Simulation summary

compound & symmetry & case & theory & atomic volume [Å3/atom] & experiment \\
\hline
tetragonal Cs$_{2}$F$_{4}$Mn & I4/mmm, No. 139 & - & r²SCAN & 20 & - \\
orthorhombic CaCu$_{2}$O$_{3}$ & Pmmn, No. 59 & -0.5% isotropic strain within the (001) plane & r²SCAN & 12 & - \\
orthorhombic LaP$_{4}$ScY$_{2}$ & Imma, No. 74 & Imma ordered phase, 46% dissimilar pairs & PET-OMat-S (machine-learned potential) & 23 & - \\
rhombohedral AlGa$_{3}$O$_{6}$ & R3, No. 146 & +2% isotropic strain within the (0001) plane & r²SCAN & 10 & - \\
GaAl2Sb3 & P3m1 & P3m1 order with 33% unlike pairs & MS-B86bl & 30 & - \\
orthorhombic AlAuO$_{2}$ & Pna2$_{1}$, No. 33 & - & PBEsol & 14 & - \\
ZrCd3 & Pm-3m & - & r²SCAN & 21 & ZrCd3 (P4/mmm): volume 20.99 Å³/atom (diffraction) \\
rhombohedral GaSb$_{2}$Se & R3m, No. 160 & - & PBEsol & 25 & - \\
BaSrAl2F10 & Imm2 & - & r²SCAN & 15 & - \\
HgTe & P-3m1 & - & rev-vdW-DF2 & 34 & HgTe (F-43m): volume 34.01 Å³/atom (diffraction) \\
Au3In2 & P-3m1 & - & r²SCAN & 21 & - \\
tetragonal As$_{2}$AuCuO$_{2}$Se$_{2}$ & P$\bar{4}$m2, No. 115 & - & MACE-MPA-0 (machine-learned potential) & 16 & - \\
hexagonal BI$_{3}$ & P6$_{3}$/m, No. 176 & 4 GPa & r2SCAN+D3(BJ) & 30 & BI3 (P63/m) at ambient pressure: volume 38.48 Å³/atom (diffraction) \\
orthorhombic AlGa$_{2}$N$_{3}$ & C222$_{1}$, No. 20 & - & PET-OMAD-S (machine-learned potential) & 11 & - \\
InAl3Sb3As & P3m1 & - & r²SCAN & 29 & - \\
monoclinic Li$_{2}$ScTe$_{4}$Y & P2/m, No. 10 & - & SevenNet-0 (machine-learned potential) & 28 & - \\